Calculated properties

DFT-PBE gives gallium tribromide (GaBr$_{3}$) (P2$_{1}$/c, No. 14) a volume of 44 Å³/atom. Measurements on it find a volume of 32.76 Å³/atom (diffraction).
r2SCAN+D4 predicts that PbSiO3 (P2/c) has a volume of 15 Å³/atom. In the lab, it shows a volume of 14.93 Å³/atom (diffraction).
AM05 gives PbBi$_{2}$S$_{4}$ (Pnma, No. 62) (remark: it relaxed far from the starting structure) a volume of 26 Å³/atom. In experiments on PbBi2S4 (Pnma), the volume is 24.86 Å³/atom (diffraction).
rVV10 predicts that KBiSe2 (R-3m) has a volume of 31 Å³/atom. As measured, it has a volume of 30.22 Å³/atom (298 K, diffraction).
RPBE predicts that orthorhombic Ag2SO4 (Fddd) has a volume of 18 Å³/atom. Experimentally, it has a volume of 13.40 Å³/atom (diffraction).
optB88-vdW predicts that cesium bismuth bromide (Cs$_{3}$Bi$_{2}$Br$_{9}$) (P$\bar{3}$m1, No. 164) has a volume of 38 Å³/atom. Experiment gives it a volume of 38.79 Å³/atom (diffraction).
optB86b-vdW predicts that Sc$_{5}$Ge$_{3}$ (P6$_{3}$/mcm, No. 193) has a volume of 20 Å³/atom.
rVV10 gives C15 CaAl$_{2}$ (Fd$\bar{3}$m, No. 227) a volume of 21 Å³/atom. Measurements on it find a volume of 21.49 Å³/atom (diffraction).
vdW-DF3-opt2 gives uranium diarsenide (UAs$_{2}$) (P4/nmm, No. 129) a volume of 21 Å³/atom. When it is measured, the volume is 21.15 Å³/atom (diffraction).
r2SCAN+D3 predicts that beta-lithium aluminide (Fd$\bar{3}$m, No. 227) has a volume of 16 Å³/atom.
DFT-PBEsol gives barium hydride (BaH$_{2}$) (Pnma, No. 62) a volume of 18 Å³/atom. Experiment gives BaH2 (Pnma) a volume of 18.54 Å³/atom (diffraction).
DFT-PBE predicts that mercury indium selenide (HgIn$_{2}$Se$_{4}$) (I$\bar{4}$, No. 82) has a volume of 31 Å³/atom. In experiments on it, the volume is 28.00 Å³/atom (diffraction).